* CsN3 (P4/mmm, no. 123): HSE06 calculated band gap Eg 4.9 eV
* MgCd4S3Te2 (R3m, no. 160), with the lattice vectors of MgZn4S3Te2: MACE-MPA-0 (machine-learned potential) lowest zone-centre optic mode frequency (negative when imaginary) -38.29 cm-1
* YPSe4 (P-1, no. 2), at 0.5 GPa: HSE06+D3 lowest zone-centre optic mode frequency (negative when imaginary) 55.96 cm-1
* Ge4SnC3 (P3m1, no. 156): LAK (remark: doubtful: it includes the strain energy of another functional's geometry) enthalpy of formation 0.7 eV/atom
* NbCo4Al5 (P4/mmm, no. 123): BEEF-vdW enthalpy of formation -0.5 eV/atom
* zinc-blende AlN, uniaxial [110] strain of -3%: optB88-vdW calculated Eg^dir 4.411 eV [experiment: AlN (F-43m): smallest direct gap 5.93 eV (film, spectroscopic ellipsometry)]
* In3Al2P2Sb3 (R3m), -1.5% biaxial strain in the (0001) plane: SevenNet-0 (machine-learned potential) (remark: without LO-TO splitting) highest optical phonon frequency at Γ 412 cm-1
* LaLu2Cu (P4mm, no. 99): PBEsol (remark: without LO-TO splitting) highest optical phonon frequency at Γ 128 cm-1
* In2GaAs3 (P3m1, no. 156): PBE0 calculated Eg^dir 1.005 eV
* Cd6Hg2Se5Te3 (P3m1, no. 156): PBEsol lowest zone-centre optic mode frequency (negative when imaginary) 13.65 cm-1
* Ta2Ru3Al (Cmmm, no. 65): OFR2 V/N 15 Å^3/atom
* AgAlSe2 (P3m1, no. 156), under biaxial strain of -1.5% in the (0001) plane: LDA elastic strain energy 3.883 meV per atom, avg. in-plane stress (+ = tension) -2.040 GPa
* SrAu2Al3 (P6/mmm, no. 191): SevenNet-l3i5 (machine-learned potential) G_VRH 18.94 GPa, VRH-averaged elastic modulus E 52.17 GPa, C11 83.25 GPa, C12 52.25 GPa, C13 65.16 GPa, C33 135.3 GPa
* Cd3PBr2Cl (Pm, no. 6): r²SCAN transverse sound velocity vt of the polycrystalline aggregate 1.239 km s⁻¹, θD from elastic constants 129.2 K
* α-GeTe (R3m, no. 160): r²SCAN lowest zone-centre optic mode frequency (negative when imaginary) 104.7 cm-1, average lattice thermal conductivity at 300 K 3.347 W m⁻¹ K⁻¹, lattice contribution to the thermal conductivity normal to the c axis at 300 K 4.075 W m⁻¹ K⁻¹, κL,c(300 K) 1.891 W m⁻¹ K⁻¹, lattice thermal conductivity (κxx + κyy + κzz)/3 at 300 K with one isotope per element 3.441 W m⁻¹ K⁻¹ [experiment: thermal conductivity 7 W/(m K) (300 K), thermal conductivity 8 W/(m K) (300 K)]
* BeZn4S4Te (R3m, no. 160): MACE-MPA-0 (machine-learned potential) C44 21.90 GPa, Poisson's ratio νH in the Hill approximation 0.321, aggregate compressional wave velocity VP 4.821 km s⁻¹, transverse sound velocity vt of the polycrystalline aggregate 2.475 km s⁻¹, θD from elastic constants 301.0 K
* TaPd2 (Cmcm, no. 63): PBEsol cell parameter a 8.359 Å, unit-cell parameter b 4.730 Å, c lattice constant 4.706 Å, D_calc 14.06 g/cm³, average distance from each atom to its closest neighbor 2.694 Å, mean Pd–neighbor distance (10 nearest neighbors) 2.755 Å
* MgZr3 (I4/mmm): LDA V/N 21 Å^3/atom
* CaLa2Ga3 (P4/mmm, no. 123), uniaxial [001] strain of +2.4%: BEEF-vdW average DOS within approximately ±0.2 eV of the Fermi level 0.831 states/eV per atom, uniaxial tensile stress (negative in compression) 0.630 GPa
* SrSnS3 (R-3c): LDA (remark: doubtful: it includes the strain energy of another functional's geometry) enthalpy of formation -1.1 eV/atom
* Pt9Al2Sn (P-3m1, no. 164): PBEsol calculated band gap Eg 0.0 eV
* SnTi2CGe2 (I-4m2), on the lattice of SnSi2CGe2: r²SCAN calculated band gap Eg 0.0 eV
* CuAuIn (Imma, no. 74): PBEsol calculated band gap Eg 0.0 eV
* Mg3ScS4 (Cmmm): N12 V/N 17 Å^3/atom